{"compound": "PdSeS", "space_group": "P213", "method": "PBE", "mass per unit volume [g/cm³]": 6.305, "⟨d_NN⟩ [angstrom]": 2.348, "a [angstrom]": 6.119, "average distance from Se to its 4 nearest neighbors [angstrom]": 2.528, "average distance from S to its 4 nearest neighbors [angstrom]": 2.468}
{"compound": "FeB-type MnB", "space_group": "Pnma", "method": "PBEsol", "mass per unit volume [g/cm³]": 6.765, "⟨d_NN⟩ [angstrom]": 1.968, "a [angstrom]": 5.360, "b lattice parameter [angstrom]": 2.961, "lattice parameter c [angstrom]": 4.067, "average distance from Mn to its 7 nearest neighbors [angstrom]": 2.153, "experimental value": "density = 6.36 g/cm³ (orthorhombic, theoretical density from lattice), a = 5.563, b = 2.977, c = 4.147 Å (300 K, diffraction, on the paper's own axes)"}